First-principles data

Crystal & Symmetry & System & Functional & Remark & Result & measured \\
\hline
Ba$_{2}$LiScO$_{4}$ & P4/mmm & - & SevenNet-0 (machine-learned potential) & - & volume 17.7 Å3/atom & - \\
AuHO$_{2}$ & - & 2D form, -1.5% uniaxial strain along a shortest lattice vector & r2SCAN & doubtful & VBM depth below vacuum 6.73 eV & - \\
Mn$_{2}$ZnTe$_{3}$ & P$\bar{3}$m1 & - & PBE & - & magnetic moment per atom 1.38 μ_B/atom & - \\
Pb$_{3}$CdSn$_{2}$S$_{6}$ & Cmmm & - & MACE-MPA-0 (machine-learned potential) & - & wavenumber of the lowest-lying optical phonon at the Brillouin zone centre (negative if imaginary) -93.94 cm⁻¹ & - \\
WMoSe$_{4}$ & P$\bar{6}$m2 & - & r²SCAN+rVV10 & - & volume 20.7 Å3/atom & - \\
HgCdSeTe & P3m1 & - & MACE-MPA-0 (machine-learned potential) & - & heat of formation -0.38 eV per atom & - \\
NaCl-type rubidium bromide & - & - & r2SCAN & - & m$_{e}$* 0.39 m₀ & - \\
Cu$_{2}$InAlO$_{4}$ & P2/m & - & PBEsol & - & wavenumber of the lowest-lying optical phonon at the Brillouin zone centre (negative if imaginary) 53.83 cm⁻¹ & - \\
hcp lithium & - & - & PET-OMat-S (machine-learned potential) & - & volume 20.1 Å3/atom & volume 21.34 Å³/atom (78 K, diffraction) \\
Ta3W3C4 & P3m1 & - & MACE-MPA-0 (machine-learned potential) & - & heat of formation -0.26 eV per atom & - \\
K$_{2}$BaSi$_{4}$ & Ima2 & -0.75% biaxial strain in the (001) plane & CHGNet 0.3.0 (machine-learned potential) & doubtful: it relaxed to a cell whose proportions differ from the given one's by over 8% & strain energy E$_{s}$ 0.235 meV/atom; average of the two in-plane principal stresses (tension taken as positive) -0.174 GPa & - \\
Cd$_{2}$HfSnO$_{6}$ & P4/m & - & PBEsol & - & volume 12.5 Å3/atom & - \\
MoReSe$_{4}$ & Cm & - & LDA & doubtful: it includes the strain energy of another functional's geometry & heat of formation -0.43 eV per atom & - \\
AuAgGa2 & Fm-3m & - & PBE & - & cell parameter a 6.619 Å; crystal density 10.18 g/cc; average nearest-neighbour interatomic distance 2.866 Å; shortest center-to-vertex distance in the Ag coordination polyhedron 2.866 Å; longest Ag–neighbour distance in the first coordination sphere 2.866 Å & - \\
WP & Fm-3m & - & MACE-MPA-0 (machine-learned potential) & - & volume 15.2 Å3/atom & WP (Pnma): volume 14.39 Å³/atom (diffraction) \\
PbMgSeTe & R3m & - & r2SCAN & - & calculated lowest direct bandgap 1.410 eV & - \\
Cd$_{6}$S$_{3}$SeTe$_{2}$ & P3m1 & -0.75% uniaxial strain along [11-20] & PET-OMAD-S (machine-learned potential) & - & volume 28.2 Å3/atom & - \\
NiCd$_{2}$Al & Pm & - & r2SCAN & - & DOS within ~0.2 eV of E$_{F}$ 0.396 states/eV per atom & - \\
FePI & Pmn2$_{1}$ & +2% uniaxial strain along [010] & r2SCAN & - & calculated electronic band gap 0.54 eV & - \\
MgZn4S5 & I-4m2 & - & MACE-MPA-0 (machine-learned potential) & - & heat of formation -0.93 eV per atom & - \\
CoPtGeSi & Pm & -1.5% biaxial strain in the (001) plane & PBE & - & cell parameter a 5.286 Å; unit-cell edge length b 3.476 Å; c-axis lattice parameter 6.154 Å; crystal density 10.42 g/cc; average nearest-neighbour interatomic distance 2.375 Å; shortest center-to-vertex distance in the Ge coordination polyhedron 2.375 Å & - \\
magnesium metasilicate ilmenite & - & -2% uniaxial strain along [0001] & PBEsol & - & cell parameter a 4.760 Å; c-axis lattice parameter 13.32 Å; crystal density 3.827 g/cc; average nearest-neighbour interatomic distance 1.812 Å; shortest center-to-vertex distance in the Si coordination polyhedron 1.769 Å; longest Si–neighbour distance in the first coordination sphere 1.832 Å & unstrained MgSiO3 (akimotoite, R-3): density 3.8 g/cm³; unstrained MgSiO3 (ilmenite type, R-3): a = 4.728, c = 13.559 Å \\
KLaHfTiO$_{6}$ & F$\bar{4}$3m & at 3 GPa & r2SCAN & doubtful & hole effective mass (harmonic mean over directions) 1.296 m₀ & - \\
TiSnS4 & P-6m2 & - & rVV10 & - & DOS within ~0.2 eV of E$_{F}$ 0.547 states/eV per atom & - \\
boron nitride & Fmm2 & +1.5% biaxial strain in the (010) plane, other dimensions held & rev-vdW-DF2 & - & wavenumber of the lowest-lying optical phonon at the Brillouin zone centre (negative if imaginary) 749.5 cm⁻¹ & - \\
ZnTiAg2 & Fm-3m & on the lattice of ZnTiPt2 & r2SCAN & - & average nearest-neighbour interatomic distance 2.688 Å; avg. NN distance at the Ag site (8 neighbors) 2.688 Å & - \\
Pb3Ge3WO12 & R3 & -2% biaxial strain in the (0001) plane & PBEsol & - & strain energy E$_{s}$ 2.242 meV/atom; average of the two in-plane principal stresses (tension taken as positive) -0.887 GPa & - \\
CoRu & Cmcm & - & optB88-vdW & - & DOS within ~0.2 eV of E$_{F}$ 1.303 states/eV per atom & - \\
TaNb2N3 & I4/mmm & - & PBE & - & heat of formation -0.96 eV per atom & - \\
rutile nickel fluoride & - & +3% biaxial strain in the (001) plane, other dimensions held & PBEsol & doubtful & calculated electronic band gap 0.00 eV & unstrained NiF2 (P42/mnm): band gap 9.0 eV \\
SnSSe & P-3m1 & - & optB88-vdW & without LO-TO splitting & highest Γ-point phonon frequency 304 cm⁻¹ & - \\
BeCd$_{2}$HgSe$_{4}$ & Pmm2 & - & HSE06@PBE & - & calculated lowest direct bandgap 1.321 eV & - \\